Simulation summary

PBE+D3 run on SbSBr in Pnma, +2% biaxial strain in the (010) plane, other dimensions held finished: computed band gap = 1.7 eV [measured: unstrained SbSBr (Pnma): optical gap 2.2 eV (approximate, light absorption)]
PBEsol run on HfSn3Se8, sheet, +2% biaxial strain in its plane (remark: doubtful: the gap is so narrow that the bands may be crossed or inverted) finished: computed band gap = 0.1 eV
PBE0@PBE run on InGaS2, sheet, -0.5% uniaxial strain along a shortest lattice vector finished: computed band gap = 3.4 eV
LDA run on MoS6Se2W3 in No. 44, -2% biaxial strain in the (010) plane finished: computed band gap = 0.8 eV
r2SCAN run on Ag2LaMg in No. 225 finished: computed band gap = 0.0 eV
HSE06@PBE run on Mg2SnBr6, sheet, -3% biaxial strain in its plane finished: computed band gap = 3.5 eV
optB88-vdW run on Al4N3P in No. 6 finished: computed band gap = 0.6 eV
PBE0 run on WMoS4 in P-6m2, +1.5% biaxial strain in the (0001) plane finished: computed band gap = 1.8 eV [measured: unstrained WMoS4 (alloy, P63/mmc): band gap 1.4 eV (photoluminescence at ambient conditions)]
PBE+D3 run on In7Sb in P-6m2 finished: computed band gap = 0.0 eV
HSE06@PBE run on Pb2SeTe in No. 12 finished: computed band gap = 1.1 eV [measured: PbSe0.5Te0.5 (alloy, Fm-3m): band gap 0.3 eV (300 K, optical gap)]
HSEsol run on HfO8Zr3 in No. 21 finished: computed band gap = 5.5 eV
PBEsol run on LiNbO3-type MnO3Ti finished: computed band gap = 0.8 eV